DFT results

compound & space group & case & theory & result & experimental value \\
\hline
ordered AgBr$_{0.5}$I$_{0.5}$ & R3m, #160 & - & DFT-PBEsol & lattice parameter a 4.460 angstrom; c-axis lattice parameter 21.73 angstrom; calculated density 5.621 g/cm³; ⟨d$_{NN}$⟩ 2.698 angstrom; shortest interatomic distance d$_{min}$ 2.667 angstrom & - \\
CuSnP$_{2}$ (copper tin phosphide) & I$\bar{4}$2d, #122 & - & DFT-PBE & lattice parameter a 5.555 angstrom; c-axis lattice parameter 11.20 angstrom; calculated density 4.691 g/cm³; ⟨d$_{NN}$⟩ 2.351 angstrom; shortest interatomic distance d$_{min}$ 2.281 angstrom & - \\
FeSi-type PtAl & - & - & DFT-r2SCAN & lattice parameter a 4.878 angstrom & a = 4.855 Å (B20) \\
HfSn$_{2}$GeO$_{8}$ & Immm, #71 & - & DFT-r2SCAN & lattice parameter a 6.265 angstrom; b-axis lattice constant 6.628 angstrom; c-axis lattice parameter 6.670 angstrom & - \\
Ta$_{3}$TiC$_{4}$ (tantalum titanium carbide) & Pmmm, #47 & - & DFT-PBE & lattice parameter a 3.144 angstrom; b-axis lattice constant 4.452 angstrom; c-axis lattice parameter 6.284 angstrom & - \\
GeCSi10 & P1 & B substituting for Si (site 7 of 10), 1 in 30 & DFT-r2SCAN & lattice parameter a 3.713 angstrom; b-axis lattice constant 7.411 angstrom; c-axis lattice parameter 8.317 angstrom; ⟨d⟩ from the doped site to its 4 NNs 2.082 angstrom; lattice volume change on a per-atom basis -2.629 % & - \\
Janus SnSSe & P3m1, #156 & - & PBE+D3(BJ) & lattice parameter a 3.749 angstrom; c-axis lattice parameter 5.892 angstrom & - \\
ScInN2 & C2/m & S substituting for N (next to 2 In and 4 Sc), 1 in 16 & DFT-PBEsol & lattice parameter a 10.81 angstrom; b-axis lattice constant 3.267 angstrom; c-axis lattice parameter 5.644 angstrom; ⟨d⟩ from the doped site to its 6 NNs 2.491 angstrom; lattice volume change on a per-atom basis 3.546 % & - \\
MgMn3F8 & Immm & - & DFT-PBE & lattice parameter a 6.535 angstrom; b-axis lattice constant 6.895 angstrom; c-axis lattice parameter 6.898 angstrom & - \\
ordered GeS$_{0.5}$Se$_{0.5}$ & Pmn2$_{1}$, #31 & - & rev-vdW-DF2 & lattice parameter a 3.779 angstrom; b-axis lattice constant 10.79 angstrom; c-axis lattice parameter 4.377 angstrom & - \\
In$_{3}$Ga$_{2}$AlAs$_{6}$ (indium gallium aluminum arsenide) & P3m1, #156 & germanium replacing arsenic (site 6 of 6), 1 in 18 & DFT-PBEsol & lattice parameter a 4.162 angstrom; c-axis lattice parameter 20.37 angstrom; ⟨d⟩ from the doped site to its 4 NNs 2.505 angstrom; lattice volume change on a per-atom basis -0.171 % & - \\
ordered Sc$_{0.75}$Al$_{0.25}$N & C2/m, #12 & - & DFT-r2SCAN & lattice parameter a 9.789 angstrom; b-axis lattice constant 4.449 angstrom; c-axis lattice parameter 8.826 angstrom & - \\
Sc2OSeTe & R3m & - & DFT-PBEsol & lattice parameter a 3.642 angstrom; c-axis lattice parameter 24.75 angstrom; calculated density 5.474 g/cm³; ⟨d$_{NN}$⟩ 2.464 angstrom; shortest interatomic distance d$_{min}$ 2.105 angstrom & - \\
Pb$_{3}$C$_{2}$Ge & P3m1, #156 & boron replacing carbon (site 2 of 2), 25% B & DFT-PBE & lattice parameter a 3.970 angstrom; c-axis lattice parameter 10.43 angstrom; ⟨d⟩ from the doped site to its 4 NNs 2.378 angstrom; lattice volume change on a per-atom basis 0.283 % & - \\
HfS2 & P63/mmc & - & PBE+D3(BJ) & lattice parameter a 3.502 angstrom; c-axis lattice parameter 12.07 angstrom; calculated density 6.286 g/cm³; ⟨d$_{NN}$⟩ 2.555 angstrom; mean interlayer spacing ⟨d⟩ 6.034 angstrom & HfS2 (P-3m1): density 6.03 g/cm³ \\
PbSb$_{2}$Te$_{4}$ & R$\bar{3}$m, #166 & chlorine replacing tellurium (3-fold site), 1 in 16 & r²SCAN+rVV10 & lattice parameter a 4.388 angstrom; c-axis lattice parameter 41.85 angstrom; ⟨d⟩ from the doped site to its 3 NNs 2.948 angstrom; lattice volume change on a per-atom basis -0.332 % & - \\
SnSi$_{5}$ (tin silicide) & C2/m, #12 & - & DFT (LDA) & lattice parameter a 13.11 angstrom; b-axis lattice constant 3.947 angstrom; c-axis lattice parameter 11.19 angstrom; interaxial angle β in the conventional cell 115.3 degrees & - \\
Ge2Si & Imma & Al substituting for Ge (next to 4 Ge), 1 in 20 & DFT-PBEsol & lattice parameter a 3.963 angstrom; b-axis lattice constant 3.972 angstrom; c-axis lattice parameter 16.76 angstrom; ⟨d⟩ from the doped site to its 4 NNs 2.452 angstrom; lattice volume change on a per-atom basis 0.305 % & - \\
zinc-blende CdTe & F-43m & - & DFT-PBEsol & lattice parameter a 6.493 angstrom; calculated density 5.825 g/cm³; ⟨d$_{NN}$⟩ 2.811 angstrom; average distance d$_{avg}$ from Te to the 4 nearest atoms 2.811 angstrom & a = 6.48 Å (zincblende, 300 K), density 5.9 g/cm³ (298 K) \\
gallium arsenide & Cmc2$_{1}$, #36 & tellurium replacing arsenic, under +1% of biaxial strain in the (10-10) plane, 1 in 16 & DFT-PBEsol & lattice parameter a 4.028 angstrom; b-axis lattice constant 6.944 angstrom; c-axis lattice parameter 6.640 angstrom; ⟨d⟩ from the doped site to its 4 NNs 2.692 angstrom; lattice volume change on a per-atom basis 1.098 % & - \\
PdNiGeSi & Pmc2$_{1}$, #26 & - & DFT (LDA) & lattice parameter a 3.416 angstrom; b-axis lattice constant 5.906 angstrom; c-axis lattice parameter 5.379 angstrom; calculated density 8.135 g/cm³; ⟨d$_{NN}$⟩ 2.335 angstrom; shortest interatomic distance d$_{min}$ 2.318 angstrom & - \\
Sn$_{2}$PtS$_{5}$Se & P3m1, #156 & - & rev-vdW-DF2 & lattice parameter a 3.675 angstrom; c-axis lattice parameter 16.82 angstrom & - \\
Sc-Zn compound ScZn$_{3}$ & P6$_{3}$/mmc, #194 & hafnium replacing scandium, 16.7% Hf & DFT-PBEsol & lattice parameter a 5.798 angstrom; c-axis lattice parameter 4.305 angstrom; ⟨d⟩ from the doped site to its 12 NNs 2.841 angstrom; lattice volume change on a per-atom basis -0.505 % & - \\
HfTa$_{2}$C$_{3}$ (hafnium tantalum carbide) & P2/m, #10 & niobium replacing tantalum (site 2 of 3), 25% Nb & DFT-r2SCAN & lattice parameter a 5.541 angstrom; b-axis lattice constant 3.195 angstrom; c-axis lattice parameter 7.822 angstrom; ⟨d⟩ from the doped site to its 6 NNs 2.272 angstrom; lattice volume change on a per-atom basis 0.220 % & - \\
Ru-In compound RuIn$_{3}$ & P4$_{2}$/mnm, #136 & - & DFT-r2SCAN & lattice parameter a 7.030 angstrom; c-axis lattice parameter 7.306 angstrom; calculated density 8.195 g/cm³; ⟨d$_{NN}$⟩ 2.672 angstrom; shortest interatomic distance d$_{min}$ 2.655 angstrom & a = 6.995, c = 7.236 Å (powder X-ray diffraction) \\
Si$_{6}$C$_{5}$Ge & Cm, #8 & gallium replacing silicon (site 2 of 6), 5.56% Ga & DFT-PBE & lattice parameter a 10.90 angstrom; b-axis lattice constant 3.159 angstrom; c-axis lattice parameter 9.637 angstrom; mean separation between the doped site and its nearest neighbour (NN) 1.981 angstrom; lattice volume change on a per-atom basis 0.335 % & - \\
PX-phase lead titanate & - & - & DFT-PBE & lattice parameter a 12.70 angstrom; c-axis lattice parameter 3.794 angstrom & a = 12.385, c = 3.82 Å (293 K, diffraction) \\
TiCrC$_{2}$ (titanium chromium carbide) & R$\bar{3}$m, #166 & tantalum replacing titanium, 1 in 7 & DFT-r2SCAN & lattice parameter a 2.973 angstrom; c-axis lattice parameter 14.49 angstrom; ⟨d⟩ from the doped site to its 6 NNs 2.162 angstrom; lattice volume change on a per-atom basis 1.353 % & - \\
In$_{2}$CS & R3m, #160 & - & DFT-PBEsol & lattice parameter a 3.795 angstrom; c-axis lattice parameter 19.82 angstrom; calculated density 5.515 g/cm³; ⟨d$_{NN}$⟩ 2.269 angstrom; shortest interatomic distance d$_{min}$ 2.151 angstrom & - \\
Mo4S4SeTe3 & P3m1 & - & PBE+D3(BJ) & lattice parameter a 3.289 angstrom; c-axis lattice parameter 25.57 angstrom & - \\
cuprous oxide & Pn$\bar{3}$m, #224 & fluorine replacing oxygen, 1 in 8 & DFT-PBEsol & lattice parameter a 4.266 angstrom; ⟨d⟩ from the doped site to its 4 NNs 1.989 angstrom; lattice volume change on a per-atom basis 3.044 % & - \\
Cd2STe & P3m1 & Sb substituting for S, under +3% of biaxial strain in the (0001) plane (on the ordered crystal's own axes), 25% Sb & DFT-PBEsol & lattice parameter a 4.477 angstrom; c-axis lattice parameter 7.066 angstrom; ⟨d⟩ from the doped site to its 4 NNs 2.772 angstrom; lattice volume change on a per-atom basis 1.514 % & - \\